Q: What does optB88-vdW give for IrNiCuAl3 [P4mm]?
A: The V/N is 13.1 Å^3/atom.

Q: What does DFT-PBEsol give for LaAlSi [I4_1md]?
A: The V/N is 22.2 Å^3/atom.

Q: What does HSE12s give for Ru2NiAl3 [P-3m1] (at 5 GPa)?
A: The V/N is 12.2 Å^3/atom.

Task: estimate the PET-MAD-S 1.6 (machine-learned potential) result for Na2PtF6 [Fm-3m].
Answer: V/N 13.4 Å^3/atom

Q: What does DFT (LDA) give for BaMn2Sn2 [I4/mmm]?
A: The V/N is 23.5 Å^3/atom.

Q: What does DFT-HSE06 give for CrCu2Pd [P4/mmm]?
A: The V/N is 13.8 Å^3/atom.

Task: estimate the MACE-MPA-0 (machine-learned potential) result for Ca2IrAgN [P4/mmm].
Answer: V/N 19.6 Å^3/atom

Task: estimate the PET-OMAD-S (machine-learned potential) result for CsZn4BiAs2 [P4/mmm] (at 0.5 GPa).
Answer: V/N 24.0 Å^3/atom

Task: estimate the optPBE-vdW result for Rh6Cu3SnSi2 [Immm].
Answer: V/N 13.7 Å^3/atom

Q: What does HSEsol give for TaWGeSi3 [P4mm]?
A: The V/N is 14.1 Å^3/atom.

Q: What does DFT-PBEsol give for Ta4W [R-3m] (-4.5% uniaxial strain along [11-20])?
A: The V/N is 17.0 Å^3/atom.

Task: estimate the GFN1-xTB (tight binding) result for Ga5P3As2 [Cm] (at 3 GPa).
Answer: V/N 22.0 Å^3/atom

Q: What does DFT (LDA) give for W2V3C5 [P-6m2]?
A: The V/N is 9.5 Å^3/atom.

Q: What does MACE-MPA-0 (machine-learned potential) give for Ca2MgO3 [Immm]?
A: The V/N is 12.7 Å^3/atom.

Q: What does DFT-PBEsol give for RbNaZn2As2 [P4mm]?
A: The V/N is 23.9 Å^3/atom.

Q: What does MS-B86bl give for A15 Cr3Pt (at 4.5 GPa)?
A: The V/N is 12.1 Å^3/atom.
As measured, Cr3Pt (Pm-3n) at ambient pressure has a volume of 13.08 Å³/atom (diffraction).